First-principles data

HSE06+D3 run on triclinic Re(NH3)2O(OH)2·2H2O (P-1, triclinic) finished: cell volume per atom = 7.9 Å^3/atom
PBEsol run on orthorhombic Ca2NiCoN2 (calcium nickel cobalt nitride) (Pmmm, orthorhombic) finished: cell volume per atom = 14.3 Å^3/atom
r2SCAN run on NaLaTaMoO6 (P21) finished: cell volume per atom = 12.7 Å^3/atom
r2SCAN run on triclinic CaCoCrSe6W (P-1, triclinic) finished: cell volume per atom = 21.9 Å^3/atom
r2SCAN+rVV10 run on MgAl2S4 (Pmmn), no spin finished: cell volume per atom = 18.5 Å^3/atom; vs observed: MgAl2S4 (Pnma): volume 19.10 Å³/atom (diffraction)
r2SCAN run on monoclinic Hf2B (hafnium boride) (C2/m, monoclinic) finished: cell volume per atom = 16.5 Å^3/atom
r2SCAN+rVV10 run on NiFeAl2S5 (R3m) finished: cell volume per atom = 18.4 Å^3/atom
r2SCAN run on orthorhombic Zr2VCrAs2 (zirconium vanadium chromium arsenide) (Pmc21, orthorhombic) finished: cell volume per atom = 16.8 Å^3/atom